Simulation summary

DFT (PBEsol) predicts that Mg incorporated on the Al sublattice in Al6Ge5 (#167) (1 out of 24) has a substitution energy of 0.11 eV.

hybrid DFT (HSE06) predicts that Zn incorporated on the Al sublattice (8-fold site) in Al3Rh2Ru (#123) (1 out of 12) has a density of states within about 0.4 eV of the Fermi level of 0.215 states/eV per atom.

DD-RSH-CAM predicts that Te substituting for I in RbAgI2 (I-4m2) (1 in 18) has a computed gap between filled and empty levels of 2.377 eV, a net spin moment of the cell of 1 μB and a largest spin moment on one atom of 0.597 μB.

HSE06@PBE predicts that a 2D sheet of ordered GaSe0.75S0.25 (#8) (layer number N = 1) (remark: doubtful) has an ionization energy of 6.41 eV.

hybrid DFT (HSE06) predicts that a BaBeHP(11-20) slab (#156) (thickness t = 17.9 Å) has an electron affinity of 1.91 eV.

Experimentally, SeZn (F-43m) has an ionisation energy of 6.82 eV ((110) face). HSEsol predicts that a SeZn(110) slab (#136) (thickness t = 12.1 Å) (remark: doubtful: the cell's symmetry or starting geometry may have kept it from a lower structure) has an ionization energy of 5.14 eV.

DFT (r2SCAN) predicts that a slab cut parallel to the (11-20) plane of C4VWZr2 (around 8 angstroms thick, outermost zirconium swapped out for hafnium) has a work function of 3.67 eV.

MACE-MPA-0 (machine-learned potential) gives Ge2OSc4 (#139) a lowest optical phonon at the zone centre (negative if imaginary) of 103.3 cm⁻¹.

DFT (PBEsol) predicts that BrNaO2S (#11) has a lattice constant a of 5.505 Å, a lattice constant b of 5.678 Å, a lattice constant c of 6.844 Å, a density of 2.659 g/cm³, a mean distance to the nearest neighbour of 1.897 Å and a β of the conventional cell of 102.9 °.

DFT (r2SCAN) gives Sb incorporated on the Cr sublattice in C15 Cr2Ti (1 out of 16) a substitution energy of -0.06 eV.

mBEEF predicts that a HfMoNiTi(110) slab (#216) (thickness t = 8.8 Å) has a work function of 4.32 eV.

DFT (PBEsol) predicts that As2Bi3P2SbSc8 (#12) has a volume of 22.2 Å³ per atom.

DFT (r2SCAN) gives an Ag3AlAu4(110) slab (#123) (thickness t = 10.5 Å) a surface energy of 0.98 J/m².

DFT (PBEsol) gives Rb incorporated on the Sr sublattice (6-fold site) in O5SiSr3 (#130) (1 out of 12) (remark: doubtful) a net spin moment of the cell of 1 μB.

hybrid DFT (HSE06) predicts that Te incorporated on the Br sublattice in a sheet of Br2FY (1 out of 18) has an electron affinity of 5.14 eV.

hybrid DFT (HSE06) gives Ag2CdSiTe4 (#121) a formation energy of -0.28 eV per atom.